optB88-vdW gives LiHSe in Cc (+0.8% uniaxial strain along [001]) a volume per atom of 18.2 A^3/atom. DFT-PBEsol predicts that Y2B3C in Imm2 has a volume per atom of 11.1 A^3/atom. hybrid DFT (HSE06) gives W2Mo2Si7Ge in I4mm a volume per atom of 13.5 A^3/atom. r²SCAN+D3(BJ) predicts that AsSeCl in C2/m (at 1 GPa) has a volume per atom of 23.6 A^3/atom. DFT (r2SCAN) gives Mg3Pb4S7 in R-3m (+0.75% uniaxial strain along [0001]) a volume per atom of 22.7 A^3/atom. DFT (LDA) gives tetragonal PdO in P42/mmc a volume per atom of 11.9 A^3/atom. In the lab, PdO (P42/mmc) shows a volume of 12.23 Å³/atom (diffraction). PET-OMat-S (machine-learned potential) predicts that LaPtNiAl in R3m has a volume per atom of 20.1 A^3/atom. optPBE-vdW gives Ba4Ge3O10 in I4/mmm (-1.5% uniaxial strain along [110]) a volume per atom of 13.5 A^3/atom.